Computed values

r²SCAN+U predicts that FeAlSb2O8 in P2/m has a maximum on-site magnetic moment of 4.02 Bohr magnetons, a magnetic polarization J of 0.00 T and an energy gain of the FM state over the most stable alternative spin configuration of -17 meV per magnetic atom. DFT (PBE) gives CuAl2-type FeSn2 a maximum on-site magnetic moment of 1.93 Bohr magnetons, a magnetic polarization J of 0.00 T, an abs((N_↑ − N_↓)/(N_↑ + N_↓)) at E_F of 0.0 % and an energy gain of the FM state over the most stable alternative spin configuration of -41 meV per magnetic atom. As measured, FeSn2 (I4/mcm) has an ordered moment of 1.6 μB (tetragonal, for Fe, neutron diffraction). DFT (PBE) gives Ta3Mo5B7 in Pmm2 a magnetization M of 0.00 μB/atom. HSE06 hybrid DFT predicts that Cs2Pt in P63/mmc has a calculated band gap of 2.56 eV. vdW-DF3-opt2 predicts that GeAs2Te4 in R3m has a formation energy per atom of 0.03 eV/atom. HSE06 hybrid DFT predicts that BiTeI in P42/mmc has a calculated band gap of 0.89 eV. Experiment gives BiTeI (P3m1) a band gap of 0.38 eV. r2SCAN meta-GGA gives HfPd3 in Pm-3m an atomic volume of 15.8 Å^3/atom. Measurements on HfPd3 (P63/mmc) find a volume of 15.57 Å³/atom (diffraction). r2SCAN meta-GGA predicts that Ca3(CO2)(SO4)3 in C222 has a magnetization M of 0.00 μB/atom. HSE06 hybrid DFT gives CaMg2TeO6 in P-1 a calculated band gap of 4.79 eV. DFT (PBE) gives Li2(BF4)F in P-42m a G of 6.7 GPa and a Young's modulus of 18 GPa. HSE06 hybrid DFT gives Cs2AgTaS4 in C2 a calculated band gap of 3.43 eV. DFT (PBE) gives Cr3MnB4 in Pmm2 a magnetization M of 0.00 μB/atom. r²SCAN+U predicts that NiMnCrO4 in C2/c has a formation energy per atom of -1.88 eV/atom. r²SCAN+U+rVV10 gives ScCrF5 in C2/c (remark: the magnetic order is undecided) a maximum on-site magnetic moment of 3.05 Bohr magnetons, a magnetic polarization J of 0.00 T and an energy gain of the FM state over the most stable alternative spin configuration of 0.0 meV per magnetic atom. r2SCAN meta-GGA gives Lu6MnTe2 in P-62m a maximum on-site magnetic moment of 3.18 Bohr magnetons, a magnetic polarization J of 0.07 T, an abs((N_↑ − N_↓)/(N_↑ + N_↓)) at E_F of 40 % and an energy gain of the FM state over the most stable alternative spin configuration of 20 meV per magnetic atom. r2SCAN meta-GGA gives LaVGe in I4/mmm a formation energy per atom of -0.59 eV/atom. r²SCAN+rVV10 gives CsMoBr3 in P-6m2 (remark: the magnetic order is undecided) a magnetization M of 0.00 μB/atom. r2SCAN meta-GGA gives Gd2PdN2 in I4/mmm a calculated band gap of 0.00 eV. r2SCAN meta-GGA gives Ca4Fe2Ti2O11 in Cc an atomic volume of 11.8 Å^3/atom. r²SCAN+rVV10 predicts that elpasolite Cs2KScCl6 in Fm-3m has a theoretical density of 2.96 g/cm³, an energy relative to competing phases of -5 meV per atom and a cohesive energy per atom of 3.94 eV/atom. DFT (PBE) gives FeAsO4 in P3121 a calculated direct band gap of 1.57 eV. r²SCAN+U predicts that Au2AlCrO4 in R-3m has a calculated direct band gap of 1.33 eV. r2SCAN meta-GGA gives TiNbSi in I4/mmm a theoretical density of 5.92 g/cm³, an energy relative to competing phases of 66 meV per atom, a cohesive energy per atom of 5.92 eV/atom and an electronic DOS g(E_F) of 0.59 per eV per atom. r²SCAN+rVV10 predicts that HgCdSe2 in C2/c (remark: the crystal is unstable) has an energy released on O2 uptake of 3.00 eV per molecule.